DFT results

MnFe2CoNi8 [P4/mmm]; PET-OMat-S (machine-learned potential) (remark: without LO-TO splitting); highest zone-center phonon frequency: 281 cm-1
ordered Ge₀.₅Sn₀.₅SSe, sheet, strained +2.4% along both in-plane axes; GGA-PBE (remark: without LO-TO splitting); highest zone-center phonon frequency: 321 cm-1
TiPbO₃ [#221], lattice parameters set to PbSnO₃ values; PET-MAD-S 1.6 (machine-learned potential) (remark: without LO-TO splitting); highest zone-center phonon frequency: 407 cm-1; vs measured: unstrained TiPbO3 (tetragonal perovskite, P4mm): highest zone-centre phonon = 626.8 cm⁻¹ (ceramic, 300 K, unpolarised Raman)
ordered In₀.₄Al₀.₆P₀.₄As₀.₆ [#44]; revPBE+D3(BJ) (remark: without LO-TO splitting); highest zone-center phonon frequency: 424 cm-1
MoW₂Si₆ [#21], (001) biaxial strain, ε∥ = +1%, ε⊥ = 0; PET-OMAD-S+D3(BJ) (machine-learned potential) (remark: without LO-TO splitting); highest zone-center phonon frequency: 423 cm-1
w-BN; GGA-PBE (remark: without LO-TO splitting); highest zone-center phonon frequency: 1111 cm-1; vs measured: BN (hexagonal, AA' stacking, P63/mmc): highest zone-centre phonon = 1367 cm⁻¹ (infrared spectroscopy)
Te₂MoO₉ [#65]; SevenNet-0 (machine-learned potential) (remark: without LO-TO splitting); highest zone-center phonon frequency: 850 cm-1
wurtzite InSb; GGA-PBEsol (remark: without LO-TO splitting); highest zone-center phonon frequency: 175 cm-1; vs measured: InSb (F-43m): highest zone-centre phonon = 184.8 cm⁻¹
MnRhSb6 [C2/m]; PET-OMat-S (machine-learned potential) (remark: without LO-TO splitting); highest zone-center phonon frequency: 249 cm-1
ordered AuIn₁.₂₅Ga₀.₇₅ [#215]; MACE-MPA-0 (machine-learned potential) (remark: without LO-TO splitting); highest zone-center phonon frequency: 148 cm-1
ordered CsSnBr₀.₅Cl₂.₅ [#139]; SevenNet-0 (machine-learned potential) (remark: without LO-TO splitting); highest zone-center phonon frequency: 242 cm-1
SnGe [P63mc], +2.4% uniaxial strain along [0001], other dimensions held; GFN1-xTB (tight binding) (remark: without LO-TO splitting); highest zone-center phonon frequency: 228 cm-1
TiAg₂Cs₂Se₄ [#132]; PET-MAD-S 1.6 (machine-learned potential) (remark: without LO-TO splitting); highest zone-center phonon frequency: 321 cm-1
ordered AlP₀.₂₅As₀.₇₅ [#38]; SevenNet-l3i5 (machine-learned potential) (remark: without LO-TO splitting); highest zone-center phonon frequency: 390 cm-1
CaFCl [#194]; GGA-PBE (remark: without LO-TO splitting); highest zone-center phonon frequency: 322 cm-1
Ga₃PAsSb [#8]; MACE-MPA-0 (machine-learned potential) (remark: without LO-TO splitting); highest zone-center phonon frequency: 338 cm-1
CuRbTe [#129], ε_biax = -0.5% in the (001) plane; PET-OMAD-S (machine-learned potential) (remark: without LO-TO splitting); highest zone-center phonon frequency: 137 cm-1
RhIrO4 [Cmmm], at 4 GPa; GGA-PBEsol (remark: without LO-TO splitting); highest zone-center phonon frequency: 771 cm-1
RuWN₂ [#9]; PET-OMat-S (machine-learned potential) (remark: without LO-TO splitting); highest zone-center phonon frequency: 744 cm-1
NaI [#225]; r²SCAN (remark: doubtful: differences from other cells or methods may come from unequal k-meshes, smearings or other settings; without LO-TO splitting); highest zone-center phonon frequency: 117 cm-1; vs measured: NaI (Fm-3m): highest zone-centre phonon = 115 cm⁻¹ (film, far-infrared transmission)
ordered Mg₀.₂₅Zn₀.₇₅O [#12]; r²SCAN (remark: without LO-TO splitting); highest zone-center phonon frequency: 542 cm-1
Ta₂ZrC₃ [#164], uniaxially strained by +1.6% along [0001]; PET-OMAD-S (machine-learned potential) (remark: without LO-TO splitting); highest zone-center phonon frequency: 665 cm-1
CoCl₂ [#164]; r2SCAN+rVV10 (remark: without LO-TO splitting); highest zone-center phonon frequency: 259 cm-1
PbO [#31], (010) biaxial strain, ε∥ = +1.6%, ε⊥ = 0; LDA (remark: doubtful; without LO-TO splitting); highest zone-center phonon frequency: 419 cm-1
rock salt LiCl, (110) biaxial strain, ε∥ = +2.4%, ε⊥ = 0; GGA-PBEsol (remark: without LO-TO splitting); highest zone-center phonon frequency: 187 cm-1; vs measured: LiCl (Fm-3m): highest zone-centre phonon = 201 cm⁻¹ (film, far-infrared transmission)
wurtzite ZnO, uniaxially strained by -1.2% along [0001]; Tersoff (force field) (remark: without LO-TO splitting); highest zone-center phonon frequency: 666 cm-1; vs measured: ZnO (P63mc): highest zone-centre phonon = 552 cm⁻¹ (the silent B1 mode, at 10 K, by inelastic neutron scattering, on a single crystal)
Ga2CO [R3m]; GGA-PBE (remark: without LO-TO splitting); highest zone-center phonon frequency: 645 cm-1
TaP [#109], applied [100]–[001] shear of +3.38%; PET-OMAD-S (machine-learned potential) (remark: without LO-TO splitting); highest zone-center phonon frequency: 401 cm-1; vs measured: unstrained TaP (non-centrosymmetric body-centred tetragonal (NbAs type), I41md): highest zone-centre phonon = 410.9 cm⁻¹ (single crystal, 300 K, polarized micro-Raman)
Zn₃CuO₄ [#8]; MACE-MPA-0 (machine-learned potential) (remark: without LO-TO splitting); highest zone-center phonon frequency: 496 cm-1
SnZnS₂ [#166]; PET-OMat-S (machine-learned potential) (remark: without LO-TO splitting); highest zone-center phonon frequency: 242 cm-1
In2PSb [P3m1], at 3 GPa; LDA (remark: without LO-TO splitting); highest zone-center phonon frequency: 319 cm-1
SnGeO4 [Cmmm], +2% biaxial strain in the (001) plane, other dimensions held; GGA-PBEsol (remark: without LO-TO splitting); highest zone-center phonon frequency: 724 cm-1